When TlBi₂Te [P4/mmm] is calculated with r2SCAN+rVV10, the B0 is 47 GPa.

We ran DFT (r2SCAN) on Mg2VN3 [Cmc21] and found that its magnetic moment per atom is 0.00 μB per atom.

When quadruple perovskite calcium copper titanate is calculated with Boltzmann equation in r2SCAN+U, the mean fractional linewidth ⟨Γ/ω⟩ at T = 300 K from the r2SCAN+U phonon Boltzmann equation is 2.47 %.

Experiment gives RuAl (Pm-3m) a shear modulus of 106 GPa (polycrystal, experimental column of Table 8) and a Young's modulus of 267 GPa. When B2 ruthenium aluminide [Pm-3m] is calculated with DFT (r2SCAN), the shear elastic modulus is 116 GPa and the Young's modulus is 297 GPa.

When La₅Sn₃ [P6₃/mcm] is calculated with r2SCAN+rVV10, the ρ is 6.37 g cm⁻³, the energy relative to competing phases is -2 meV/atom, the cohesive energy (E_coh) is 4.78 eV per atom and the Fermi-level density of states is 0.56 per eV per atom.

We ran DFT (r2SCAN) on Mg₂Pd₃In₃ [R-3m] and found that its photon-energy span of the hyperbolic band is 0.00 eV, its metric chroma (C*) is 22, its CIE L* is 90, its a* is -5, its yellowness (b*) is 22 and its lowest principal plasma energy is 5.38 eV.

When NiAlMo2O8 [P1] is calculated with r2SCAN+U, the max. atomic moment is 1.65 μB, the μ0M is 0.00 T and the energy gain of the FM state over the most stable alternative spin configuration is -32 meV per magnetic atom.

We ran DFT (r2SCAN) on Y₄GeS₃ [R-3m] and found that its magnetic moment per atom is 0.00 μB per atom.

When the (0001) surface of tetradymite-type Hf2PTe2 [R-3m] is calculated with r2SCAN+rVV10, the workfunction is 5.03 eV.

When AgCuTiTe₃ [C2/m] is calculated with hybrid DFT (HSE06), the calculated energy band gap is 0.60 eV.

When the (11-2) surface of Cu2CdGeSeS3 [Cm] is calculated with DFT (r2SCAN), the γ_surf is 0.51 J/m2.

We ran hybrid DFT (HSE06) on Sc₂SeO₆ [P2₁2₁2₁] (temperature: 300) and found that its c-axis κl at T = 300 K obtained by solving the BTE at the HSE06 level is 2.94 W/(m·K).